According to DFT-PBEsol, NbTaScYO8 (P2) has an E_f of -3.27 eV per atom.
When unstrained TiS2 (P-3m1) is measured, the volume is 19.14 Å³/atom (diffraction). According to DFT (LDA), titanium disulfide (TiS2) (P-3m1) ((0001) biaxial strain, ε = +1.5%) has a V/N of 17.8 Å^3/atom.
At the DFT-PBE level, Mn2CoAgSb2 (R3m) (-2% uniaxial strain along [11-20]) shows an a-axis lattice constant of 4.302 Å, a c of 21.73 Å, a theoretical density of 7.554 g cm⁻³, a nearest-neighbor distance averaged over all atoms of 2.531 Å, a d_min(Ag–first shell) of 2.697 Å and a maximum distance from Ag to its first-shell neighbors of 2.867 Å.
At the DFT-PBEsol level, Sn5C3 (P-43m) shows a theoretical density of 6.522 g cm⁻³, a nearest-neighbor distance averaged over all atoms of 2.320 Å, an a-axis lattice constant of 5.432 Å and an average of the 4 shortest interatomic distances from the Sn site of 2.412 Å.
At the PET-OMat-S (machine-learned potential) level, NbZrHf2O8 (P-4m2) ((001) biaxial strain, ε = +2.4%) shows a V/N of 11.7 Å^3/atom.
In experiments on CoSbS (Pmn21), the volume is 17.15 Å³/atom (diffraction). At the MACE-MPA-0+D3(BJ) (machine-learned potential) level, CoSbS (P213) shows a V/N of 16.1 Å^3/atom.
According to DFT-r2SCAN, Sn2Cu3Ni3 (R3m) (at 1.5 GPa) has an a-axis lattice constant of 4.197 Å, a c of 20.66 Å, a theoretical density of 9.546 g cm⁻³, a nearest-neighbor distance averaged over all atoms of 2.548 Å, a d_min(Cu–first shell) of 2.532 Å and a maximum distance from Cu to its first-shell neighbors of 2.998 Å.
Measurements on unstrained SnO2 (rutile, P42/mnm) find a band gap of 3.7 eV. According to PW91, rutile tin dioxide ((001) biaxial strain, ε = -1.5%) has a calculated band gap E_g of 0.19 eV.